DFT (PBE) gives H4FeO2Cl2 (C2/m, #12) a magnetization M of 0.44 μB/atom. Experimentally, it has a saturation moment per atom of 0.4722 μB (in a saturating field, 4 K, static-field magnetization).
SCAN predicts that L21 VNi2Sn has a magnetization M of 0.54 μB/atom.
r²SCAN+rVV10 predicts that Ni4TiSiO8 (F-43m, #216) has a magnetization M of 0.57 μB/atom.
HSE06 hybrid DFT predicts that MnCl3 (P3_212, #153) (remark: not the ground state) has a magnetization M of 1.00 μB/atom.